WC gives hexagonal LaPd5 (space group P6/mmm, No. 191) (+3% (0001) biaxial strain) a volume per atom of 19 Å³/atom. When unstrained LaPd5 (P6/mmm) is measured, the volume is 17.97 Å³/atom (diffraction).
PET-MAD-S 1.6 (machine-learned potential) predicts that orthorhombic Li2CuAlN2 (space group Pmn21, No. 31) has a volume per atom of 9 Å³/atom.
PBEsol predicts that Ga5As2Sb3 (space group R3m) (+1% biaxial strain in the (0001) plane) has a volume per atom of 27 Å³/atom.
PBE predicts that monoclinic GeC (space group Pm, No. 6) (under uniaxial strain of -1% in the [100] direction) has a volume per atom of 13 Å³/atom.
PBEsol predicts that orthorhombic FeCoPtNi (space group Pmmm, No. 47) has a volume per atom of 12 Å³/atom.
SevenNet-0 (machine-learned potential) predicts that monoclinic PtHgO2 (space group P21/c, No. 14) (under uniaxial strain of +2% in the [010] direction) (remark: doubtful: it relaxed to a cell whose proportions differ from the given one's by over 8%) has a volume per atom of 16 Å³/atom.
r2SCAN gives rhombohedral NaNbSe3 (space group R3c, No. 161) a volume per atom of 25 Å³/atom.
PBE+U gives orthorhombic Cu2MnInF7 (space group Imma, No. 74) a volume per atom of 15 Å³/atom.